We ran PBE+D3(BJ) on PbSnO2 (No. 99) (uniaxially strained by -1% along [001]) and found that its electron band mass is 0.25 m_e.
We ran optB88-vdW on W2Mo2Se3Te5 (No. 156) (uniaxially strained by -2% along [0001]) and found that its electron band mass is 0.47 m_e.
When ordered Zn0.5Cd0.5Se (No. 156) is calculated with r²SCAN, the electron band mass is 0.11 m_e.
When Mg2TiGeO6 (R3) (+3.6% biaxial strain in the (0001) plane) is calculated with PBE, the electron band mass is 1.29 m_e.
We ran PBE on a freestanding sheet of cuprous iodide and found that its electron band mass is 0.35 m_e.
We ran r²SCAN on AuBS2 (P3m1) and found that its electron band mass is 0.30 m_e.
We ran revPBE on gahnite (zinc aluminate) (-1.5% (001) biaxial strain) and found that its electron band mass is 0.35 m_e.
When CaPbAl4Se8 (No. 89) is calculated with PBE, the electron band mass is 0.38 m_e.
When BaSnTi2O6 (No. 25) is calculated with PBEsol+U (remark: doubtful), the electron band mass is 0.88 m_e.
We ran rev-vdW-DF2 on wurtz-stannite Li2CdSnS4 and found that its electron band mass is 0.26 m_e.
When MgCu2SnS4 (No. 82) is calculated with GLLB-SC, the electron band mass is 0.19 m_e.
We ran rev-vdW-DF2 on Pb3SnO4 (No. 6) (-2% (001) biaxial strain) (remark: doubtful: the k-points may have missed a band edge, or a crossing of bands) and found that its electron band mass is 0.50 m_e.
We ran r²SCAN+rVV10 on demicheleite-(I) (bismuth sulfide iodide) (No. 62) and found that its electron band mass is 0.35 m_e.
When ordered MgS0.2Se0.8 (No. 119) is calculated with WC, the electron band mass is 0.19 m_e.
We ran PBE+D3(BJ) on cubic strontium difluoride (+1.6% (110) biaxial strain) and found that its electron band mass is 0.51 m_e.
When sulvanite-type copper tantalum selenide (No. 215) (uniaxially strained by +1.6% along [111]) is calculated with optB88-vdW, the electron band mass is 1.11 m_e.
We ran PBE+D3(BJ) on Zn4Sn2SiGeO12 (No. 146) and found that its electron band mass is 0.21 m_e.
When Mg2CdZnS4 (Pm) (+2.25% biaxial strain in the (010) plane) is calculated with PBEsol, the electron band mass is 0.18 m_e.
We ran r²SCAN on InGaAl3N5 (R3m) (-2% biaxial strain in the (0001) plane) and found that its electron band mass is 0.28 m_e.
We ran r²SCAN on RbKS3 (Cmc21) and found that its electron band mass is 0.63 m_e.
We ran r²SCAN on ScLuAl2O6 (I-42m) and found that its electron band mass is 1.19 m_e.
We ran LDA on SnSi4Ge5 (Imm2) (remark: doubtful: the gap is so narrow that the bands may be inverted) and found that its electron band mass is 0.26 m_e.
As measured, unstrained CuCl (F-43m) has an electron mass of 0.5 m_e (quoted handbook value). When wurtzite CuCl (P63mc) (+0.8% uniaxial strain along [1-100]) is calculated with revPBE, the electron band mass is 0.29 m_e.
We ran PBE on KYTi2O6 (P4/mmm) (at 3 GPa) (remark: doubtful) and found that its electron band mass is 0.58 m_e.